crystal  space group  case  method  remark  result  expt.
Ru  Fm-3m  -  GFN1-xTB (tight binding)  -  polycrystalline P-wave velocity 5.880 km s⁻¹; vt (polycrystal) 3.536 km s⁻¹; elastic Debye temperature θD 482.4 K  Ru (P63/mmc): longitudinal speed of sound 6530 m/s, transverse speed of sound 3.93 km/s (single crystal, 295 K); Ru (hexagonal, P63/mmc): Debye temperature 600 K
rock-salt LiCl  -  -  DFT-LDA  -  ν_VRH 0.205; polycrystalline P-wave velocity 5.858 km s⁻¹; vt (polycrystal) 3.569 km s⁻¹; elastic Debye temperature θD 470.2 K  Poisson's ratio 0.244 (single crystal, 300 K), longitudinal speed of sound 5.17 km/s (rock salt, 300 K, Hill average of single-crystal constants, ultrasonic pulse), transverse speed of sound 3.052 km/s (rock salt, 295 K, Hill average of single-crystal constants, ultrasonic pulse), Debye temperature 422 K
Ag3Ir3Mo2W4  Pm  -  PET-OMAD-S (machine-learned potential)  -  softest optical mode frequency at q = 0 (negative if unstable) 79.10 cm⁻¹  -
Na2Tl  P6/mmm  -  PW91  doubtful  mean density of states in a window of roughly ±0.2 eV centred on EF 0.596 states/eV per atom; ⟨vF⟩ 4.714 10⁵ m/s  -
rock-salt HgO  Fm-3m  -  revPBE  -  relative energy vs. the sphalerite-type polymorph -38.89 meV per atom  -
ZrSiC2  P63mc  -  MS2  -  electron effective mass m* 0.47 m_e  -
RbYCr2O6  P4/mmm  spins alternating (001) planes  DFT (PBE)  -  cell volume per atom 11.2 Å^3/atom  -
magnesite (MgCO3)  R-3c  -1.5% biaxial strain in the (11-20) plane  DFT (PBE)  -  elastic strain energy 3.392 meV per atom; direction-averaged in-plane stress σip (positive for tension) -3.441 GPa  -
HfSiO4  Fmmm  (100)-plane biaxial strain: +2.4%  DFT (PBEsol)  -  electron effective mass m* 0.84 m_e  -
Zr2PbBaO6  Pmm2  -1.5% uniaxial deformation along [001]  vdW-DF  doubtful  hole conductivity effective mass (directional harmonic mean) 1.661 m_e  -
ilmenite-type NaNbO3  R-3  -  PBE+D3(BJ)-ATM  -  bulk modulus B 84 GPa  NaNbO3 (Pbcm): bulk modulus 157.5 GPa (298 K)
ordered ZnSn0.5Si0.5O3  R3  -  rigid-ion Morse (force field)  -  cell volume per atom 9.9 Å^3/atom  -
Hf2PbBaO6  I-42m  -  SevenNet-0 (machine-learned potential)  -  formation enthalpy -3.01 eV per atom  -
PdCo  Cmmm  +1% uniaxial deformation along [001]  EAM (force field)  -  cell volume per atom 13.2 Å^3/atom  -
W3TaCN3  Cm  -  PET-OMAD-S (machine-learned potential)  -  softest optical mode frequency at q = 0 (negative if unstable) 63.59 cm⁻¹  -
MgBaTe2O7  Ama2  +1.5% uniaxial deformation along [100]  DFT (PBE)  -  computed bandgap energy 1.92 eV  -